Computed values

formula; symmetry; case; theory; remark; result; measured
VFeCoGa; F-43m, no. 216; -; DFT-PBEsol; -; net magnetization 0.24 Bohr magnetons per atom; -
Y2CN2O2; P-3m1, no. 164; -3% biaxial strain in the (0001) plane; DFT (LDA); -; calculated E_gap 3.91 eV; -
MoSbF6; R-3; -; DFT-PBEsol; -; maximum site-projected spin moment 1.910 μB; -
Ru2Si3; P-3m1, no. 164; -; DFT-r2SCAN; -; V/N 14.0 Å³/atom; Ru2Si3 (P-4c2): volume = 13.47 Å³/atom (diffraction)
N; Cmcm; +1.5% uniaxial strain along [010]; HSE06+D3; -; calculated E_gap 9.59 eV; N2 (Pa-3): optical gap = 8.5 eV (film, 6 K, VUV absorption)
MgCd4Se2Te3; I-4m2, no. 119; -; SevenNet-0 (machine-learned potential); -; "Voigt–Reuss–Hill shear modulus 10.82 GPa; Young's modulus E in the Hill approximation 29.54 GPa; C11 49.29 GPa; C12 24.25 GPa; C13 33.68 GPa; C33 50.10 GPa"; -
NaLa2InTe4; P2/m, no. 10; -; B3LYP; -; "calculated direct band gap 2.189 eV; Voigt–Reuss–Hill shear modulus 14.25 GPa; Young's modulus E in the Hill approximation 35.87 GPa; Hill-averaged Poisson ratio 0.259; speed of sound (longitudinal, polycrystalline) 2.970 km s⁻¹; polycrystalline transverse sound velocity 1.694 km s⁻¹"; -
PbZn2HgSe2Te2; Cm, no. 8; -; AM05; -; calculated E_gap 0.87 eV; -
HfTiW4; F-43m, no. 216; -; DFT-r2SCAN; -; "density of states within about 0.4 eV of the Fermi energy 0.427 states/eV per atom; Γ-point frequency of the computational cell's topmost phonon branch 277.8 cm⁻¹"; -
Mo3TaSe6Te2; P2/m; -; rVV10; -; V/N 23.0 Å³/atom; -
Sr5Ga; P4/mmm, no. 123; -; DFT-r2SCAN; -; electrical resistivity at 300 K 36.6 micro-ohm cm; -
As4Se4IBr3; Cm, no. 8; -; r2SCAN+D3(BJ); -; "mh* (harmonic average over directions) 1.089 m_e; Γ-point frequency of the computational cell's topmost phonon branch 257.5 cm⁻¹; enthalpy of mixing ΔH_mix from the P21/m end members AsSeBr and AsSeI 1.144 meV/atom"; -
BaPdCuGa; R3m, no. 160; -; DFT-HSE06; -; lowest Γ-point phonon frequency excluding acoustic modes (imaginary reported as negative) 43.48 cm⁻¹; -
Ti2PtPdGa2; P-6m2, no. 187; at 4 GPa; DFT-PBEsol; without LO-TO splitting; highest-frequency Γ mode without LO–TO splitting 309 cm⁻¹; -
TiVC2; P-6m2, no. 187; -; PET-OMAD-S (machine-learned potential); without LO-TO splitting; highest-frequency Γ mode without LO–TO splitting 708 cm⁻¹; -
Ta2TiSi3C6; P3m1, no. 156; +2.4% shear strain between [0001] and [11-20]; DFT-PBEsol; without LO-TO splitting; highest-frequency Γ mode without LO–TO splitting 769 cm⁻¹; -
Ni2AuGa; Fm-3m, no. 225; -; DFT-PBEsol; -; ΔHf -0.20 eV atom⁻¹; -
1T-HfS2; -; -; r2SCAN+D3(BJ); -; V/N 22.2 Å³/atom; -
Cu5In; C2/m, no. 12; -; DFT-HSE06; -; density of states within about 0.2 eV of the Fermi energy 0.244 states/eV per atom; -
ZnLaNi2As2; P-3m1, no. 164; on the lattice of MgLaNi2As2; BLYP; -; density of states within about 0.2 eV of the Fermi energy 0.679 states/eV per atom; -
SiSn; R-3m; +1% uniaxial strain along [0001]; DFT-r2SCAN; -; V/N 27.2 Å³/atom; -
Cs3LaY2S6; Cm, no. 8; -; DD-r2SCANH; -; calculated E_gap 4.14 eV; -
W5Mo3; P-4m2; -; DFT-r2SCAN; -; electrical resistivity at 300 K 14.8 micro-ohm cm; -
Be2Ru; P63/mmc; -; DFT (LDA); -; V/N 9.2 Å³/atom; -
VPd2Cu; P4/mmm, no. 123; -; SevenNet-l3i5 (machine-learned potential); -; lowest Γ-point phonon frequency excluding acoustic modes (imaginary reported as negative) 89.01 cm⁻¹; -
BaSWO6; P3, no. 143; -; DFT-HSE06; -; calculated direct band gap 4.710 eV; -
In4BAs5; I-4, no. 82; -; DFT-HSE06; -; average electron effective mass 0.05 m_e; -
ScHf3Ti2; P-62m, no. 189; -; DFT-r2SCAN; -; ρλ along the c-axis 20.79 10⁻¹⁶ Ω m²; -
ZnNiP; F-43m, no. 216; -; PET-OMat-S (machine-learned potential); -; ΔHf -0.17 eV atom⁻¹; -
Pt2CoAl3; P4/mmm; -; HISS; -; density of states within about 0.2 eV of the Fermi energy 0.197 states/eV per atom; -
RbLiBr2; Immm; at 4.5 GPa; DFT-r2SCAN; -; "longest Br bond length in the first coordination shell 2.435 Å; relative volume variation -16.11 %"; -
Sr2MgPbTe4; P2/m, no. 10; -; DFT-PBEsol; -; "polycrystalline transverse sound velocity 1.965 km s⁻¹; θD from elastic constants 203.0 K"; -